Calculated properties

Formula & Space group & Case & Theory & Result & observed \\
\hline
MgCo2O4 & Fd-3m & - & r²SCAN+U & mass per unit volume 5.18 g/cc; energy above the convex hull of competing phases -17 meV atom⁻¹ & - \\
Pd$_4$SnSb$_3$ & Imm2 & - & r2SCAN meta-GGA & shear modulus G 35 GPa; Young modulus 95 GPa & - \\
Sr$_6$SnO$_8$ & Fm$\bar{3}$m & - & TASK & TASK-calculated energy separation between the lowest direct gap and the fundamental gap 0.14 eV & - \\
BiMg$_2$InN$_4$ & Pmn2$_1$ & - & HSE06 hybrid DFT & atomic volume 14.5 A^3/atom & - \\
Ba$_3$WN$_4$ & Pbca & - & r2SCAN meta-GGA & shear modulus G 21 GPa; Young modulus 56 GPa & - \\
ScTe$_5$ & Cmcm & - & HSE06 hybrid DFT & mass per unit volume 5.31 g/cc; energy above the convex hull of competing phases 54 meV atom⁻¹ & - \\
Cs$_2$I$_3$O$_8$(IO$_3$) & P6$_3$ & - & HSE06 hybrid DFT & atomic volume 19.1 A^3/atom & Cs2I3O8(IO3) (P21/c): volume = 19.29 Å³/atom (293 K, diffraction) \\
ScTaN$_2$ & R$\bar{3}$m & - & r2SCAN meta-GGA & mass per unit volume 9.74 g/cc; energy above the convex hull of competing phases 149 meV atom⁻¹; cohesive energy (E$_{coh}$) 7.11 eV atom⁻¹; electronic density of states at the Fermi level N(E$_F$) 0.31 per eV per atom & - \\
SrAu4Zn6 & P-6m2 & (21-30) surface & r2SCAN meta-GGA & γ$_{surf}$ 0.92 J m-2 & - \\
TaMo$_2$ & I4/mmm & - & optB86b-vdW & mass per unit volume 12.71 g/cc; energy above the convex hull of competing phases -7 meV atom⁻¹; electronic density of states at the Fermi level N(E$_F$) 0.40 per eV per atom & - \\
Ca2MoO5 & C2 & - & r²SCANh, of the electrons alone, at long wavelengths & double refraction 0.130; RI 1.844 & - \\
Ca4YO(BO3)3 & Cm & - & r2SCAN meta-GGA & highest principal lattice thermal conductivity (LTC) at 300 K from an r2SCAN phonon BTE calculation 2.22 W/mK & - \\
CaSnP & P4/nmm & - & r²SCAN+rVV10 & ΔE$_f$ -0.87 eV atom⁻¹ & - \\
Nb$_3$C$_2$ & Fddd & - & r²SCAN+rVV10 & magnetization M 0.00 μB per atom & - \\
LaRhAuGe2 & P4/nmm & - & anisotropic Eliashberg theory in r²SCAN & anisotropic Eliashberg T$_c$ (r2SCAN) 2.2 K & - \\
SrO$_3$ & Aea2 & - & r²SCAN+rVV10 & K$_0$ 69 GPa & - \\